First-principles data

Nb3WPd4Si4 (space group Pm) by PBEsol -> E_form -0.65 eV atom⁻¹
NiPtMn2 (space group Pmmm) by LDA (VWN) -> total magnetic moment per atom 2.12 μB per atom
SnTiS3Se (space group P3m1) by LDA (remark: doubtful: it includes the strain energy of another functional's geometry) -> E_form -0.87 eV atom⁻¹
Pb4SnSe5 (space group I4/mmm) by PBEsol (remark: without LO-TO splitting) -> maximum zone-center phonon frequency (no LO-TO splitting) 142 cm⁻¹ [experimental value: Pb0.8Sn0.2Se (alloy, Fm-3m): highest zone-centre phonon 49 cm⁻¹ (film, 300 K, infrared reflectance)]
LuLaO3 (space group P3m1), -1.2% equibiaxial strain in (0001) by MACE-MPA-0 (machine-learned potential) -> strain energy 3.336 meV per atom, average in-plane stress (tensile positive) -3.102 GPa
FeVSb (space group F-43m) by PET-OMat-S (machine-learned potential) -> average volume per atom 16.2 Å^3/atom
fluorite-type CoSi2 (space group Fm-3m), uniaxial [111] strain of +1% by LDA (remark: without LO-TO splitting) -> maximum zone-center phonon frequency (no LO-TO splitting) 352 cm⁻¹
ZrSrO3 (space group Imma), -1.6% equibiaxial strain in (001) by HSE06@PBE -> calculated bandgap 5.42 eV
L21 AlRu2Nb by optB88-vdW -> average volume per atom 14.9 Å^3/atom [experimental value: volume 14.43 Å³/atom (diffraction)]
In2PN (space group R3m) by r2SCAN -> average volume per atom 20.4 Å^3/atom
WS3 (space group P4/nmm) by PBE -> volumetric mass density 3.520 g cm⁻³, ⟨dNN⟩ 2.226 Å, lattice constant a 6.352 Å, unit-cell parameter c 6.548 Å, average distance from the S site to its first coordination shell 2.285 Å
PbCuS2 (space group P4/mmm), on the lattice of PbCuSe2 by r2SCAN -> ⟨dNN⟩ 2.790 Å, average distance from the S site to its 6 nearest neighbors 2.853 Å